Experimentally, Ba3SiO5 (I4/mcm) has a = 7.302, c = 11.218 Å (diffraction). Calculations on tetragonal Ba3SiO5 (I4/mcm) with r2SCAN meta-GGA yield a lattice constant a of 7.299 Å and a c-axis lattice parameter of 11.27 Å. Calculations on P substituting for O (site 2 of 3) in Sr3Hf2O7 (Ccce) (1 in 14) with MACE-MPA-0 (machine-learned potential) yield a substitution energy of 5.75 eV. With HSE06 hybrid DFT, we obtain for monoclinic InAl2NAs2 (010) (Cm) (5.6 Å thick film) a calculated min. direct gap of 1.421 eV. Calculations on a S-for-N substitution (next to 1 Cr, 1 Ti and 4 W) in tetragonal titanium tungsten chromium nitride (TiWCr2N2) (P4mm) (1 out of 8) with HISS yield an average DOS within approximately ±0.4 eV of the Fermi level of 0.285 states/eV per atom. Calculations on the (100) surface of monoclinic strontium platinum indium antimonide (SrPt2InSb) (P21/m) (9.4 Å thick film) with HSE06 hybrid DFT yield a calculated VBM–CBM gap of 0.00 eV. Calculations on a neutral Tc-on-Cl antisite defect in orthorhombic TcF2Cl2 (Cmmm) (30 atoms per supercell) with r2SCAN meta-GGA yield an average DOS within approximately ±0.4 eV of the Fermi level of 0.683 states/eV per atom. With HSE06 hybrid DFT, we obtain for tetragonal ordered Hf0.2Ti0.8C (I4/mmm) a calculated VBM–CBM gap of 0.00 eV. Calculations on a neutral Al-on-Co antisite defect in trigonal Co-Al compound CoAl11 (P-3m1) (48 atoms per supercell) with DFT (PBEsol) yield an avg. 1NN radial relaxation around the defect (+ outward, − inward) of 0.157 Å and a greatest distance moved by any host atom of 0.168 Å. With r2SCAN meta-GGA, we obtain for rhombohedral Y-Rh-Ga-Al compound YRh4Ga2Al (10-10) (R-3m) (5.0 Å thick film) an average DOS within approximately ±0.2 eV of the Fermi level of 0.565 states/eV per atom. With AM05, we obtain for a Mo-for-vanadium substitution in monoclinic strontium silver vanadium oxide (SrAgVO4) (P21/m) (1 out of 4) (remark: doubtful: the moment doesn't fit the electron count, so bands are partly filled on this k-mesh) a calculated largest eigenvalue gap in the neighborhood of the Fermi level of 1.940 eV and a calculated HOMO-LUMO gap of 0.000 eV. With SevenNet-l3i5+D3(BJ) (machine-learned potential), we obtain for Pd substituting for Sb (site 2 of 3) in SbTe (P-3m1) (1 in 24) a substitution energy of -0.35 eV. Calculations on a 2D form of titanium tin tantalum sulfide (TiSn2TaS8) with DFT (PBEsol) yield a WF of 5.77 eV. With DFT (PBEsol), we obtain for CuInSn2 (P4/mmm) (remark: doubtful) an average Fermi velocity of 9.036 10⁵ m/s. With HSE06 hybrid DFT, we obtain for orthorhombic cobalt nickel indium antimonide (CoNiInSb) (Pmma) an average DOS within approximately ±0.4 eV of the Fermi level of 0.343 states/eV per atom, a spin polarisation near the Fermi level of -0.20 % and a maximum site-projected spin moment of 1.610 Bohr magnetons. With r2SCAN+D3(BJ), we obtain for rhombohedral zirconium vanadium telluride (Zr3VTe8) (R-3m) a volume of 30.6 A^3/atom. Calculations on rhombohedral Pb4CdS3Se2 (R3m) with r2SCAN+rVV10+SOC (remark: doubtful: it includes the strain energy of another functional's geometry) yield a formation energy per atom of -0.61 eV atom⁻¹.